Computed values

SevenNet-l3i5 (machine-learned potential) gives Ti4ZrN4 (I4/m) a volume of 11.2 Å³/atom.

PET-OMAD-S+D3(BJ) (machine-learned potential) gives InN (F-43m) (-2.4% biaxial strain in the (001) plane) a volume of 15.0 Å³/atom. In the lab, unstrained InN (P63mc) shows a volume of 15.39 Å³/atom (diffraction).

DFT (PBEsol) predicts that Cd2PtO4 (No. 55) has a volume of 12.2 Å³/atom.

DFT-LDA gives Rb2K2BeP2 (No. 160) a volume of 31.4 Å³/atom.